Calculated properties

Compound; Space group; System; Theory; Average volume per atom [Å³/atom]; expt.
orthorhombic PtPdGeSi; Pmn2₁; under uniaxial strain of +1% in the [001] direction; PBE; 16; -
zincblende aluminium arsenide; F4̄3m; under uniaxial strain of -1.2% in the [001] direction; CHGNet 0.3.0 (machine-learned potential); 24; unstrained AlAs (F-43m): volume = 22.67 Å³/atom (diffraction)
orthorhombic Cd₂SnZnO₄; Pmm2; under uniaxial strain of -0.5% in the [001] direction; PBE+D3(BJ); 16; -
Ca3PSb; Pmm2; -; PBEsol; 34; -
trigonal SnReS₃Se; P3m1; -; vdW-DF; 24; -
PbSn4Se5; I4/mmm; -; PET-MAD-S 1.6 (machine-learned potential); 28; -
GeSi3; R3m; -; CHGNet 0.3.0 (machine-learned potential); 21; -
tetragonal GeSn₂N₄; I4̄2d; under 8 GPa pressure; PET-OMat-S (machine-learned potential); 12; -
trigonal Si₄Ge₂CSn; P3m1; P3m1-type order, 31% pairs of dissimilar atoms; PBE; 20; -
orthorhombic SnHgSeTe; Pmm2; -; MACE-MPA-0 (machine-learned potential); 31; -
cubic titanium; Im3̄m; -; spline MEAM (force field); 18; volume = 17.68 Å³/atom (298 K, diffraction)
monoclinic CsYNi₄As₄; C2/m; -; rSCAN; 21; -